r2SCAN+rVV10 gives MgNb2O6 (P42/mnm) (no spin) a computed electronic band gap of 2.63 eV. Experimentally, MgNb2O6 (Pbcn) has an optical gap of 4.2 eV (single crystal, 15 K, optical absorption edge). r2SCAN predicts that Y7Sc24NbO48 (R-3) has a computed electronic band gap of 0.55 eV. r2SCANh predicts that Sc18Mo2TeO36 (P-3) has a computed electronic band gap of 3.69 eV. r2SCAN+rVV10 predicts that In32PtHg7Se24 (P1, triclinic) has a computed electronic band gap of 0.00 eV. r2SCAN gives Sn3Co2La9 (P-3m1, trigonal) a computed electronic band gap of 0.00 eV. r2SCANh gives ordered Hg0.5Cd0.5Te (P-4m2, tetragonal) a computed electronic band gap of 0.75 eV. DD-r2SCANH with spin-orbit coupling gives Ba4Ta2O9 (P63/m) a computed electronic band gap of 6.82 eV. an optimally tuned hybrid with spin-orbit coupling predicts that Al2SeO6 (P4_2/mnm, tetragonal) has a computed electronic band gap of 4.60 eV. HSE06 gives MoAl8Be8Si7N24 (P1, triclinic) a computed electronic band gap of 2.81 eV. HSE06 predicts that spinel zinc indate has a computed electronic band gap of 3.00 eV. r2SCAN gives AlNb3B8 (P6/mmm, hexagonal) a computed electronic band gap of 0.00 eV. r2SCAN predicts that SnScH (Cmcm, orthorhombic) has a computed electronic band gap of 0.00 eV. r2SCAN gives MnNbB3 (Cmcm, orthorhombic) (spin-restricted) a computed electronic band gap of 0.00 eV. HSEsol gives terbium titanate (Fd-3m, cubic) (remark: 4f levels left out) a computed electronic band gap of 4.56 eV. r2SCAN0 gives ZrHf5Sr24O36 (P-3, trigonal) a computed electronic band gap of 6.42 eV. r2SCANh gives Y17Ir6AsO36 (P1) a computed electronic band gap of 3.23 eV. HSE06 gives Bi5O4F7 (Aea2, orthorhombic) a computed electronic band gap of 4.42 eV. r2SCAN predicts that zinc dinitrate (Pa-3, cubic) has a computed electronic band gap of 3.98 eV. an optimally tuned hybrid with spin-orbit coupling gives ScY3O6 (Ia-3, cubic) a computed electronic band gap of 6.19 eV. r2SCAN gives Zr9Re4B (P63/mmc) a computed electronic band gap of 0.00 eV. HSE06+D3 gives ordered ZnTe0.25S0.75 (Pmm2, orthorhombic) a computed electronic band gap of 2.05 eV. HSE06 gives kappa-Mo4Hf9S a computed electronic band gap of 0.00 eV. HSE06 gives PdCuS2 (C2/m, monoclinic) a computed electronic band gap of 0.48 eV. HSE06 gives LuSeO3F (P2_1/c, monoclinic) a computed electronic band gap of 5.94 eV.